Compound & Space group & Case & Method & Remark & Result & measured \\
\hline
B2PSb & No. 160 & +1.5% biaxial strain in the (11-20) plane & DFT (r2SCAN) & - & a 3.505 angstrom; unit-cell edge length c 17.33 angstrom; D_calc 4.757 g/cc; average distance from each atom to its closest neighbor 2.047 angstrom; distance from phosphorus to the closest atom in its first coordination shell 1.949 angstrom; maximum distance from P to its first-shell neighbors 2.129 angstrom & - \\
Cd3Ga3Sb3SeS2 & No. 8 & - & DFT (r2SCAN) & - & calculated band gap 0.56 eV & - \\
V5Mo2 & No. 166 & - & hybrid DFT (HSE06) & - & calculated band gap 0.00 eV & - \\
FrLuO2 & No. 194 & - & hybrid DFT (HSE06) & - & lowest zone-center optical phonon frequency (negative if imaginary) 32.13 cm-1 & - \\
Zr2AuB2 & No. 65 & - & DFT-LDA & - & calculated band gap 0.00 eV & - \\
CsK2I3 & No. 164 & - & optB88-vdW & - & harmonic mean of the directional hole effective masses 1.070 mₑ & - \\
Pb3CdSn2Se6 & No. 38 & - & vdW-DF3-opt1 & - & calculated band gap 0.00 eV & - \\
IrGe & No. 198 & - & HISS & - & volume per atom 14.1 Å³/atom & IrGe (Pnma): volume 15.37 Å³/atom (diffraction) \\
CsKScInCl6 & No. 146 & - & hybrid DFT (HSE06) & doubtful: it includes the strain energy of another functional's geometry & mixing enthalpy with respect to R-3 Cs2ScInCl6 and R-3 K2ScInCl6 5.703 meV/atom & - \\
Hf3NbBi2P2 & No. 156 & - & PET-OMAD-S (machine-learned potential) & - & lowest zone-center optical phonon frequency (negative if imaginary) 68.09 cm-1 & - \\
W2Nb2CN3 & No. 38 & - & r2SCAN+rVV10 & - & N(E) within ~0.2 eV of EF 0.256 states/eV per atom & - \\
TlAu2Sb & No. 6 & - & SevenNet-0 (machine-learned potential) & - & volume per atom 24.0 Å³/atom & - \\
niobium monosulfide (NbS) & No. 187 & -2% biaxial strain in the (10-10) plane & DFT (PBEsol) & - & lowest zone-center optical phonon frequency (negative if imaginary) 386.9 cm-1 & - \\
IrPtCuAl & Pmmm & - & hybrid DFT (HSE06) & - & calculated band gap 0.00 eV & - \\
CaMgVI6 & No. 149 & -1% biaxial strain in the (0001) plane & HSE06+D3 & - & maximum spin magnetic moment on a single atom 2.673 μB; elastic strain energy 1.295 meV/atom; direction-averaged in-plane stress σip (positive for tension) -0.533 GPa & - \\
La6MoSe12 & No. 148 & - & PBEsol+DMFT & - & maximum dynamically screened moment of a d shell in the paramagnetic state 0.382 μB; largest instantaneous d-electron local moment 1.802 μB & - \\